Computed values

At the r2SCAN level, TlLaK2I6 [No. 146] (constrained to the K2YTlI6 lattice) shows a lowest optical phonon at the zone centre (negative if imaginary) of 23.88 cm⁻¹, a mean electronic relative permittivity of 3.536, a long-wavelength refractive index (mean over directions) of 1.881 and a birefringence (extraordinary less ordinary index) of 0.002. According to PBEsol, Al3CuFe2 [No. 123] (remark: without LO-TO splitting) has a highest zone-center phonon of 379 cm-1. According to r2SCAN, CoCu2Sn2 [P3m1] (at 16 GPa) has a lowest optical phonon at the zone centre (negative if imaginary) of 117.1 cm⁻¹. According to BEEF-vdW, AuKNaP [No. 40] has a theoretical band gap of 1.0 eV. At the rev-vdW-DF2 level, Mo6WCo [No. 12] (remark: not the ground state; doubtful: it includes the strain energy of another functional's geometry) shows an energy of mixing from WMo3 and CoMo3 in the Immm structure of 12.81 meV/atom. According to r2SCAN, Au2AsPS8 [No. 5] has a hole mass (harmonic mean over directions) of 1.683 m_e. According to LDA, VSTe [No. 187] (remark: doubtful: it includes the strain energy of another functional's geometry) has a formation energy of -0.6 eV/atom. According to r2SCAN+D3(BJ), In3BiSe6 [No. 6] (constrained to the BiSb3Se6 lattice) (remark: without LO-TO splitting) has a highest zone-center phonon of 207 cm-1. At the MACE-MPA-0 (machine-learned potential) level, MgHgSn2P4 [I-4] shows a lowest optical phonon at the zone centre (negative if imaginary) of 41.58 cm⁻¹. At the PBEsol level, CsCl-type cesium auride [No. 221] shows a volume of 36 Å³/atom. In the lab, it shows a volume of 38.71 Å³/atom (diffraction). According to PET-OMAD-S (machine-learned potential), PtZnIn2 [P63/mmc] has a lowest optical phonon at the zone centre (negative if imaginary) of 33.96 cm⁻¹. At the PET-OMat-S (machine-learned potential) level, Al2MoTi3 [No. 164] shows a volume of 16 Å³/atom. According to HSE06, SbPO4 [Cmcm] has a volume of 14 Å³/atom. At the PET-MAD-S 1.6 (machine-learned potential) level, CaBaS2 [No. 166] (under biaxial strain of +0.8% in the (0001) plane) shows an energy relative to the unstrained cell of 1.042 meV/atom and a mean in-plane stress, positive in tension of 0.744 GPa. According to HSE06+D3(BJ), SiGeS2Se2 [P21] has a formation energy of -0.5 eV/atom. At the PBEsol level, AlIn2AsSb2 [No. 156] (under biaxial strain of +2% in the (0001) plane) (remark: without LO-TO splitting) shows a highest zone-center phonon of 332 cm-1.